DFT results

formula  symmetry  functional  rigidity modulus [GPa]  modulus of elasticity [GPa]  experiment
antifluorite magnesium germanide  Fm-3m, No. 225  r2SCAN  50  115  shear modulus = 46.9 GPa (single crystal, isotropic average of measured single-crystal elastic constants)
tetragonal ErTiSi  P4/nmm, No. 129  r2SCAN  62  154  -
tetragonal BaAg₅In  I-4m2, No. 119  r2SCAN  20  54  -
Y6Te5S  C2/m  r2SCAN  33  85  -